Simulation summary

Task: estimate the GGA-PBE result for CaMn2Pb2 in #139 (remark: not the ground state).
Answer: heat of formation 0.16 eV atom⁻¹

Task: estimate the GGA-PBEsol result for MgCdAsCl in P3m1.
Answer: heat of formation -0.53 eV atom⁻¹

Task: estimate the GGA-PBE result for Y2LuScO6 in R3 (R3 order with 50% unlike pairs).
Answer: heat of formation -3.57 eV atom⁻¹

Q: What does r2SCAN meta-GGA give for In3Ga3N4As2 in #156 (remark: doubtful: it includes the strain energy of another functional's geometry)?
A: The heat of formation is -0.03 eV atom⁻¹.

Q: What does SevenNet-l3i5 (machine-learned potential) give for Hg2CdSeTe2 in #119?
A: The heat of formation is -0.28 eV atom⁻¹.

Q: What does MACE-MPA-0 (machine-learned potential) give for WReSe4 in #187 (remark: doubtful: it includes the strain energy of another functional's geometry)?
A: The heat of formation is -0.30 eV atom⁻¹.

Task: estimate the PET-OMat-S (machine-learned potential) result for TaPtSe4 in #12 (remark: doubtful: it includes the strain energy of another functional's geometry).
Answer: heat of formation -0.46 eV atom⁻¹

Q: What does MACE-MPA-0 (machine-learned potential) give for In5N2P2As in #119?
A: The heat of formation is 0.01 eV atom⁻¹.

Task: estimate the rev-vdW-DF2 result for AgGaSSe in #160.
Answer: heat of formation -0.13 eV atom⁻¹

Task: estimate the GGA-PBEsol result for HfSn3Se8 in #115.
Answer: heat of formation -0.40 eV atom⁻¹

Task: estimate the GGA-PBE result for Pb2TiSnO6 in #123 (remark: doubtful: it includes the strain energy of another functional's geometry).
Answer: heat of formation -1.74 eV atom⁻¹

Q: What does MACE-MPA-0 (machine-learned potential) give for Ba2SbTaO6 in R-3?
A: The heat of formation is -2.67 eV atom⁻¹.

Q: What does RPBE give for HfTa3C2N2 in #156 (remark: doubtful: it includes the strain energy of another functional's geometry)?
A: The heat of formation is -0.68 eV atom⁻¹.

Task: estimate the GGA-PBEsol result for Ti6NiZn in Pm-3.
Answer: heat of formation -0.17 eV atom⁻¹

Q: What does GGA-PBE give for ordered Hf0.5Ti0.5Si in #65?
A: The heat of formation is -0.47 eV atom⁻¹.

Q: What does r2SCAN meta-GGA give for KTeSeO6 in #74 (remark: doubtful: it includes the strain energy of another functional's geometry)?
A: The heat of formation is -1.05 eV atom⁻¹.

Q: What does DFT-LDA give for ordered Na0.5Li0.5Cl in #123?
A: The heat of formation is -2.10 eV atom⁻¹.

Task: estimate the GGA-PBE result for TaW7 in #10 (remark: doubtful: it includes the strain energy of another functional's geometry).
Answer: heat of formation -0.03 eV atom⁻¹

Task: estimate the DFT-LDA result for 1T-tungsten ditelluride (remark: doubtful: it includes the strain energy of another functional's geometry).
Answer: heat of formation 0.19 eV atom⁻¹
In the lab, WTe2 (Pmn21) shows a formation enthalpy of -38 kJ/mol (single crystal, 298.15 K, fluorine combustion calorimetry).

Task: estimate the r2SCAN meta-GGA result for BaAl2HfO6 in #123 (remark: doubtful: it includes the strain energy of another functional's geometry).
Answer: heat of formation -3.13 eV atom⁻¹

Q: What does DFT-LDA give for PtPdGe in #119 (remark: doubtful: it includes the strain energy of another functional's geometry)?
A: The heat of formation is -0.44 eV atom⁻¹.

Q: What does GGA-PBEsol give for HfVCN in #160?
A: The heat of formation is -1.15 eV atom⁻¹.

Task: estimate the GGA-PBEsol result for η2-AlCu (C2/m symmetry prior to optimization).
Answer: heat of formation -0.23 eV atom⁻¹
As measured, it has a formation enthalpy of -0.212 eV/atom (298 K).

Task: estimate the SevenNet-0 (machine-learned potential) result for wurtzite aluminum antimonide (input structure: wurtzite (B4)).
Answer: heat of formation -0.19 eV atom⁻¹
As measured, AlSb (F-43m) has a formation enthalpy of -50.4 kJ/mol.

Q: What does GGA-PBE give for CdInAlO4 in #160?
A: The heat of formation is -1.87 eV atom⁻¹.

Task: estimate the DFT-LDA result for HfTa2WC4 in #160.
Answer: heat of formation -0.64 eV atom⁻¹

Q: What does r2SCAN meta-GGA give for Ag2ZnSiH8 in #156?
A: The heat of formation is 0.38 eV atom⁻¹.

Task: estimate the GGA-PBE result for HfMoNbN3 in #44 (remark: doubtful: it includes the strain energy of another functional's geometry).
Answer: heat of formation -0.95 eV atom⁻¹

Q: What does r2SCAN meta-GGA give for HfMo2N3 in #12 (C2/m ordered phase, 50% dissimilar pairs)?
A: The heat of formation is -0.87 eV atom⁻¹.

Q: What does r2SCAN meta-GGA give for ZnSiSb2 in #123 (remark: doubtful: it includes the strain energy of another functional's geometry)?
A: The heat of formation is 0.53 eV atom⁻¹.

Q: What does GGA-PBEsol give for Hf2TaTiO8 in #6?
A: The heat of formation is -3.17 eV atom⁻¹.

Q: What does PW91 give for calcium sulfate in #31 (remark: doubtful: it includes the strain energy of another functional's geometry)?
A: The heat of formation is -2.26 eV atom⁻¹.
When CaSO4 (Cmcm) is measured, the formation enthalpy is -1432.7 kJ/mol (298 K).